Formula; Space group; Case; Method; Remark; Result; experiment
ordered InP0.25As0.75; Cm, No. 8; -; rMS-RPBEl; doubtful: it includes the strain energy of another functional's geometry; ΔHf -0.22 eV atom⁻¹; -
Ag6 Cu1(11-20) surface; R-3m, No. 166; slab thickness = 5.7 Å; HSE; doubtful: it includes the strain energy of another functional's geometry; γ_surf 0.95 J/m^2; -
Y2TaPt9; P4/mmm; neutral Ta-on-Pt antisite (site 4 of 4), 24-atom cell, from the pure elements; SCAN+rVV10; doubtful: it includes the strain energy of another functional's geometry; E_f 1.06 eV; -
aluminum vanadate; F-43m, No. 216; substitutional Ru on the vanadium site (Ru_V), 1 out of 4; LDA+U; -; "net spin magnetisation per cell 1 Bohr magnetons; largest local spin magnetic moment μ_spin 0.542 Bohr magnetons"; -
Ca2 La1 Zn3; P4/mmm, No. 123; -; GGA-PBEsol; -; "electronic DOS in a window of about ±0.2 eV centered on the Fermi energy 0.772 states/eV per atom; G_Hill 24.66 GPa; isotropic Young's modulus in the Voigt–Reuss–Hill (VRH) scheme 61.48 GPa; elastic stiffness constant C11 61.02 GPa; elastic stiffness constant C12 29.78 GPa; elastic stiffness constant C13 29.67 GPa"; -
Ge1 Mn1 Y1(001) surface; P4/nmm, No. 129; slab thickness = 14.3 Å; HSE; -; magnetic moment per atom 1.23 μB per atom; -
Cu1 Rh5; P4/mmm, No. 123; -; SevenNet-0 (machine-learned potential); -; ΔHf 0.04 eV atom⁻¹; -
Heusler NbCo2Al(110) surface; Fm-3m, No. 225; slab thickness = 6.3 Å; r²SCAN; doubtful: it includes the strain energy of another functional's geometry; γ_surf 2.64 J/m^2; -
ZrCo4Pd; F-43m; neutral Pd vacancy, 24-atom cell, from the pure elements; GGA-PBEsol; -; E_f 2.67 eV; -
D019 Mn3Ge; -; -; HSE; -; "electronic DOS in a window of about ±0.4 eV centered on the Fermi energy 0.513 states/eV per atom; degree of spin polarisation around EF -53.85 %; largest local spin magnetic moment μ_spin 4.246 Bohr magnetons"; ordered moment 2.2 μB (hexagonal, breathing kagome, for Mn, 10 K, polarized neutron diffraction)
Ba2 Mg1 O6 Pt1; Fm-3m, No. 225; substitutional Sn on the Mg site (Sn_Mg), 1 out of 4; GGA-PBEsol; -; electronic DOS in a window of about ±0.4 eV centered on the Fermi energy 0.582 states/eV per atom; -
Ba1 O8 V3; P2_1/m, No. 11; substitutional Mn on the vanadium site (Mn_V) (site 1 of 3), 1 out of 12; r²SCAN+rVV10; -; "net spin magnetisation per cell 6 Bohr magnetons; largest local spin magnetic moment μ_spin 2.474 Bohr magnetons"; -
AlNbC2; R-3m; (10-10) surface, 9.0 Å film; HSE; -; workfunction 4.51 eV; -
Ga4 La1 Ti2; I4/mmm, No. 139; -; HSE; doubtful: it includes the strain energy of another functional's geometry; ΔHf -0.54 eV atom⁻¹; -
Ag1 La1 Mg1 Si2; I-4m2, No. 119; -; r²SCAN+SOC; -; electronic DOS in a window of about ±0.2 eV centered on the Fermi energy 0.418 states/eV per atom; -
ordered Zr0.5Ti0.5Se0.5Te1.5; Pm, No. 6; -; r²SCAN+rVV10; -; "lattice constant a 6.606 Å; b-axis length 3.820 Å; c 6.647 Å; β angle of the conventional unit cell 90.06 °"; -